As measured, CdGeP2 (I-42d) has a band gap of 1.8 eV (chalcopyrite, 298 K). According to HSE06+D3, chalcopyrite CdGeP2 (space group I-42d) has a calculated energy band gap of 1.9 eV. Measurements on Cd12Ge17B8O58 (phase not stated) find a band gap of 4.27 eV (powder). According to HLE17, tetragonal Cd12Ge17B8O58 (space group #81) (at the r2SCAN geometry) has a calculated energy band gap of 2.9 eV. In the lab, SnP2S6 (R3) shows a band gap of 2.3 eV (layered rhombohedral R3, single crystal, UV-Vis-NIR transmission). According to TASK, SnP2S6 (space group R3) (on the r2SCAN+rVV10 structure) has a calculated energy band gap of 2.0 eV. At the PBE+D3 level, monoclinic NaB3O5 (space group #14) shows a calculated energy band gap of 5.4 eV. According to DFT-HSE06, Ba2ZnV2O8 (space group P21/c) has a calculated energy band gap of 5.2 eV. Measurements on ZnHoCsTe3 (Cmcm) find a band gap of 2.12 eV (approximate value). At the B3LYP level, orthorhombic ZnHoCsTe3 (space group #63) (lattice parameters and atomic positions from r2SCAN+rVV10) (remark: 4f levels left out) shows a calculated energy band gap of 2.5 eV. When Hf3N4 (I-43d) is measured, the band gap is 1.8 eV (cubic Th3P4 type, nearly direct; spectroscopy combined with theory, soft X-ray spectroscopy). At the r2SCAN+rVV10 level, cubic Hf3N4 shows a calculated energy band gap of 1.3 eV. According to HSE06+D3, spinel Cr2FeS4 (remark: D3 may have made this false) has a calculated energy band gap of 1.7 eV. In experiments on VKO3 (Pbcm), the band gap is 3.1 eV (powder, 295 K, diffuse reflectance). According to B3LYP, orthorhombic VKO3 (space group #57) has a calculated energy band gap of 5.0 eV. Measurements on Sn3NaK3Se8 (tetragonal) find a band gap of 2.2 eV. According to B3LYP, tetragonal Sn3NaK3Se8 (space group #125) (lattice parameters and atomic positions from r2SCAN+rVV10) has a calculated energy band gap of 2.7 eV. According to HSEsol, pyrochlore Ta2Sn2O7 has a calculated energy band gap of 2.3 eV. Measurements on InLiTe2 (I-42d) find a band gap of 1.5 eV (tetragonal, direct). At the HSEsol level, chalcopyrite InLiTe2 shows a calculated energy band gap of 2.3 eV. In the lab, Ga2O3 (C2/m) shows a band gap of 4.9 eV (direct). At the G0W0@r2SCAN, plus r2SCAN's shift by spin-orbit coupling level, monoclinic Ga2O3 (at the r2SCAN geometry) shows a calculated energy band gap of 4.8 eV. At the r2SCANh level, monoclinic CdNa2Ge2Se6 (space group #9) shows a calculated energy band gap of 2.5 eV. Experimentally, FeAgSe2 (I-42d) has a band gap of 0.23 eV (chalcopyrite). According to r2SCAN-L, chalcopyrite FeAgSe2 has a calculated energy band gap of 0.4 eV. According to r2SCAN+D3, Ca2AlNbO6 (space group P21/c) has a calculated energy band gap of 4.1 eV. In experiments on I (Cmce), the band gap is 1.3 eV. At the r2SCANh level, orthorhombic I shows a calculated energy band gap of 1.9 eV. Measurements on AsI3 (R-3) find a band gap of 2.31 eV (90 K, indirect, optical absorption). At the HSE06+D3 level, rhombohedral AsI3 (space group #148) shows a calculated energy band gap of 2.8 eV. In the lab, AuAgTe4 (P2/c) shows a band gap of 0 eV (metallic, no gap). At the SCAN level, sylvanite (AuAgTe4) shows a calculated energy band gap of 0.0 eV. According to G0W0@PBE, double perovskite WMgBa2O6 (at the r2SCAN geometry) has a calculated energy band gap of 4.6 eV. Experiment gives NaScSe2O6 (Pnma) an optical gap of 5.5 eV (298 K, UV-vis diffuse reflectance). According to B3LYP, orthorhombic NaScSe2O6 (space group #62) (at the r2SCAN geometry) has a calculated energy band gap of 5.7 eV. Experiment gives AgI (P63mc) a band gap of 2.8 eV (wurtzite, 300 K). At the PBEsol-1/2 level, β-AgI (space group P63mc) (on the r2SCAN+rVV10 structure) shows a calculated energy band gap of 3.1 eV. According to HSE06, corrected for spin-orbit coupling, orthorhombic Pb4V2O21Se6 (space group #43) has a calculated energy band gap of 3.7 eV. As measured, Y2S3 (P21/m) has a band gap of 2.58 eV (monoclinic). At the LAK level, δ-Y2S3 (space group #11) shows a calculated energy band gap of 2.2 eV. As measured, IrCaO3 (Cmcm) has a band gap of 0.34 eV (post-perovskite, resistivity). At the HSE06+D3 level, post-perovskite IrCaO3 shows a calculated energy band gap of 1.3 eV. At the DFT-HSE06 level, cubic perovskite CaCsCl3 (lattice parameters and atomic positions from r2SCAN+rVV10) shows a calculated energy band gap of 6.9 eV. Measurements on OsSb2 (Pnnm) find a band gap of 0.2 eV. At the r2SCAN, corrected for spin-orbit coupling level, OsSb2 (space group Pnnm) shows a calculated energy band gap of 0.6 eV. At the r2SCAN+rVV10, corrected for spin-orbit coupling level, KLuW2O8 (space group C2/c) shows a calculated energy band gap of 3.9 eV. At the vdW-DF-cx level, monoclinic V2CaO6 (space group #12) shows a calculated energy band gap of 2.8 eV. As measured, CdGeAs2 (I-42d) has a band gap of 0.53 eV (chalcopyrite, 298 K). According to DFT-HSE06, chalcopyrite CdGeAs2 (lattice parameters and atomic positions from r2SCAN+rVV10) has a calculated energy band gap of 0.5 eV. According to PBE0, trigonal N6H24Sb4S3O12F12 (space group #143) (remark: it relaxed far from the starting structure) has a calculated energy band gap of 6.3 eV. At the r2SCAN-L level, monoclinic AlI3 (space group #14) shows a calculated energy band gap of 3.3 eV.